Computed values

| Crystal | Symmetry | experiment | Method | Volume [Å³ per atom] |
|---|---|---|---|---|
| Ag1 Ga1 Se2 | Pna21, no. 33 | Ag1 Ga1 Se2 (I-42d): volume 24.26 Å³/atom (diffraction) | PET-OMAD-S (machine-learned potential) | 24.3 |
| Ge2 Ni3 Sr1 | P63/mmc, no. 194 | - | r2SCAN | 16.6 |
| Cu4 Mg1 Ni2 Sc5 | Cm, no. 8 | - | HSE06 | 16.6 |
| Li2Ga2SeTe3 | C2 | - | AM05 | 28.2 |
| Co1 Cu2 O5 Si1 | C2/m, no. 12 | - | PET-OMat-S (machine-learned potential) | 11.8 |
| Nb2Ni3 | C2/m | - | PBEsol | 13.2 |
| S1 Se1 Sn1 Zn1 | P3m1, no. 156 | - | rVV10 | 26.8 |
| Ag2 La1 Si2 | I4/mmm, no. 139 | volume 19.63 Å³/atom (diffraction) | r2SCAN+D3(BJ)+SOC | 19.4 |
| BaSr3Zr2S4Te4 | Amm2 | - | PET-OMat-S+D3(BJ) (machine-learned potential) | 29.4 |
| CuBO2 | I-42d | - | PBEsol | 8.0 |
| As1 Ba2 Bi1 Zn1 | P21/m, no. 11 | - | HSE06 | 36.5 |
| Hf2ScRu4In | P2/m | - | HSE06 | 16.5 |